## monoclinic InGe$_2$ (indium germanide) (No. 12)
DFT-PBEsol results
lowest q = 0 optical phonon frequency ν$_{opt}$ (minus sign if imaginary): 51.90 1/cm

## trigonal intermetallic Pd$_3$AgCu$_2$ (No. 164)
DFT (r2SCAN) results
cell parameter a: 2.754 Å
cell parameter along the c axis: 13.01 Å
density: 10.77 g/cm³
average nearest-neighbor distance ⟨d$_{NN}$⟩: 2.633 Å
distance from copper to the closest atom in its first coordination shell: 2.607 Å
longest Cu bond length in the first coordination shell: 2.754 Å

## Ba2Ag2S3O (Fmmm)
DFT-PBEsol results
transverse wave speed c$_T$ in a polycrystalline solid: 2.287 km s⁻¹
θ$_D$^el: 266.8 K

## orthorhombic LaZnSi (lanthanum zinc silicide) (No. 47)
hybrid DFT (HSE06) results
N(E) within ~0.2 eV of E$_F$: 0.525 states/eV per atom

## monoclinic GaY4PS2 (P2/m)
PET-OMat-S (machine-learned potential) results
K$_0$: 76 GPa

## tetragonal NbPdSi (niobium palladium silicide) (No. 107)
DFT (r2SCAN) results
room-temperature resistivity: 66 micro-ohm cm

## orthorhombic NiSiGe (No. 31)
hybrid DFT (HSE06) results
N(E) within ~0.2 eV of E$_F$: 0.230 states/eV per atom

## monoclinic PtTe$_5$ (platinum telluride) (No. 10), [010]–[100] shear strain: +2.25%
DFT (r2SCAN) results
N(E) within ~0.2 eV of E$_F$: 0.231 states/eV per atom
E(ε) − E(0): 1.489 meV atom⁻¹
stress in shear: 0.729 GPa

## cubic intermetallic Ca$_3$Mg (No. 221)
DFT (r2SCAN) results
lowest q = 0 optical phonon frequency ν$_{opt}$ (minus sign if imaginary): 122.1 1/cm

## hexagonal intermetallic YMgGa (No. 186), at 4 GPa
DFT (r2SCAN) results
cell parameter a: 4.573 Å
cell parameter along the c axis: 7.038 Å
density: 4.766 g/cm³
average nearest-neighbor distance ⟨d$_{NN}$⟩: 2.797 Å
Mg-site bond length averaged over the 3 nearest neighbours: 2.654 Å

## tetragonal ordered V$_2$Ir$_3$Al$_{0.5}$In$_{0.5}$ (No. 139)
mBEEF results
E$_f$: -0.6 eV atom⁻¹

## HgGaAlS3Se (P1)
SevenNet-l3i5 (machine-learned potential) results
E$_f$: -0.7 eV atom⁻¹

## tetragonal intermetallic Ti$_3$WAu$_2$ (No. 123)
DFT-PBEsol results
K$_0$: 169 GPa

## tetragonal intermetallic AgInSn$_2$ (No. 123), [100]–[001] shear strain: +4.5%
DFT (r2SCAN) results
remark: without LO-TO splitting
highest Γ-point phonon frequency: 106 1/cm

## rutile ruthenia, (110) in-plane biaxial strain of +3%, no out-of-plane cell relaxation
hybrid DFT (HSE06) results
calculated bandgap: 0.0 eV
lab value: unstrained RuO2 (P42/mnm): band gap = 0 eV (a metal, no gap)

## Ga2AlP3 (C2221)
DFT (r2SCAN) results
E$_f$: -0.6 eV atom⁻¹